DFT results

## K2PdF4 (C2/m)
HSE06 hybrid DFT results
computed E_gap: 4.37 eV

## Tl2BeCl4 (Pnma)
HSE06 hybrid DFT results
computed direct band gap: 5.05 eV
computed E_gap with SO coupling: 4.63 eV

## Mg4Zn12Te15Se (Cm), (311) face
r2SCAN meta-GGA results
surface formation energy: 0.33 J/m2

## La2Bi4O9 (P2_1/c)
r2SCAN meta-GGA results
density: 7.70 g/cm^3
energy above the lowest-energy combination of other phases: 90 meV per atom
cohesive energy: 4.89 eV per atom

## BaAl2Te2Se2 (Cccm), (011) face
the study of adsorption in HSE06 (starting from r2SCAN+rVV10's structures) results
HSE06 ΔE_ads(O): 0.74 eV
HSE06 ΔE_ads(S): 0.05 eV
E_ads(O) − E_ads(S) (HSE06): 0.69 eV

## InSbTe4 (C2/m), neutral Te vacancy, Te-rich
r2SCAN+rVV10 results
formation energy E_f: 0.41 eV

## CaBe2Ge2-type LaPt2Ge2, (103) face
r2SCAN+rVV10 results
surface formation energy: 1.38 J/m2

## Ni20Zn3B6 (Fm-3m)
r2SCAN meta-GGA results
density: 8.50 g/cm^3
energy above the lowest-energy combination of other phases: -13 meV per atom
cohesive energy: 4.89 eV per atom
Fermi-level density of states: 0.46 per eV per atom

## Cu4HfTe4 (I-42m)
r2SCAN meta-GGA results
volume per atom: 24.7 Å3/atom

## 2H-BaCoO3 (P6_3/mmc)
r2SCAN meta-GGA results
remark: the magnetic order is undecided
net magnetic moment μ: 0.20 μB per atom

## Hf2BBi (P6_3/mmc), point defect H_i
r2SCAN meta-GGA results
binding energy of an extra hydrogen atom to the host lattice: 0.01 eV
ΔV_rel(H_i): 2.0 Å^3
change in total magnetic moment of the cell on adding one H atom: 0.00 Bohr magnetons

## LiBiMgO4 (Imma), (101) face
r2SCAN meta-GGA results
remark: may be polar
surface formation energy: 1.00 J/m2

## GdPt (Pnma)
BEEF-vdW results
formation enthalpy: -1.22 eV per atom
experiment: formation enthalpy = -218.6 kJ/mol (powder, direct synthesis calorimetry)

## UNi4Cu (F-43m), (210) face
r2SCAN meta-GGA results
work function φ: 3.92 eV

## Zr2F (P42/mnm), no spin
r2SCAN meta-GGA results
formation enthalpy: -1.21 eV per atom

## antiperovskite Cu3ZnN
r2SCAN meta-GGA results
net magnetic moment μ: 0.00 μB per atom

## K3BiTe3 (P213), (100) surface
r2SCAN meta-GGA results
ionization energy: 4.42 eV

## Rh6AuIn5 (Cmmm), (132) surface
r2SCAN meta-GGA results
work function φ: 4.63 eV

## KIn2Bi3 (P-42_1m), (201) face
r2SCAN+rVV10 results
work function φ: 3.37 eV

## K2SnP2 (Ibam)
r2SCAN+rVV10 results
modulus of rigidity: 10 GPa
Young modulus: 25 GPa

## PbMgCdO4 (Imma)
r2SCAN meta-GGA results
volume per atom: 13.4 Å3/atom

## Sc5Hf3N8 (R-3m), (01-12) surface
r2SCAN meta-GGA results
surface formation energy: 1.56 J/m2

## Tl2GeSe3 (P-1)
r2SCAN meta-GGA results
density: 6.51 g/cm^3
energy above the lowest-energy combination of other phases: -2 meV per atom
cohesive energy: 3.06 eV per atom
experiment: density = 6.81 g/cm³ (triclinic, X-ray density)

## CuGeAsSe (R3m)
r2SCAN meta-GGA results
bulk modulus B0: 70 GPa

## Ca2ZrTiO6 (P21/m)
r2SCAN meta-GGA results
formation enthalpy: -3.50 eV per atom

## YPt5As (P4/mmm)
r2SCAN meta-GGA results
formation enthalpy: -0.78 eV per atom

## chalcopyrite MgSnSb2
r2SCAN+rVV10 results
crystal elongation from the Wulff construction: 1
degree of flatness of the equilibrium particle shape: 1
Wulff area ratio A_{hkl}/A_total for the dominant form: 29 %
mean specific surface energy of the Wulff polyhedron: 0.614 J/m2
formation energy at a particle size of 5 nm: -0.027 eV per atom
sphericity of the equilibrium crystal shape: 0.97

## CuAu3 (I4/mmm)
r2SCAN meta-GGA results
formation enthalpy: -0.02 eV per atom
experiment: CuAu3 (phase not stated): formation enthalpy = -16.1 kJ/mol (298 K)

## Sm2C2Te (C2/c)
r2SCAN meta-GGA results
density: 6.96 g/cm^3
energy above the lowest-energy combination of other phases: -63 meV per atom
Fermi-level density of states: 0.22 per eV per atom

## Hg2SnGeAs4 (I-4)
r2SCAN+rVV10 results
crystal elongation from the Wulff construction: 1.01
degree of flatness of the equilibrium particle shape: 1
Wulff area ratio A_{hkl}/A_total for the dominant form: 25 %
mean specific surface energy of the Wulff polyhedron: 0.61 J/m2
formation energy at a particle size of 5 nm: 0.113 eV per atom
sphericity of the equilibrium crystal shape: 0.97

## Bi12NiTa3O28 (P1)
r2SCAN meta-GGA results
volume per atom: 14.6 Å3/atom

## HfTiN (P4/nmm)
r2SCAN meta-GGA results
modulus of rigidity: 110 GPa
Young modulus: 278 GPa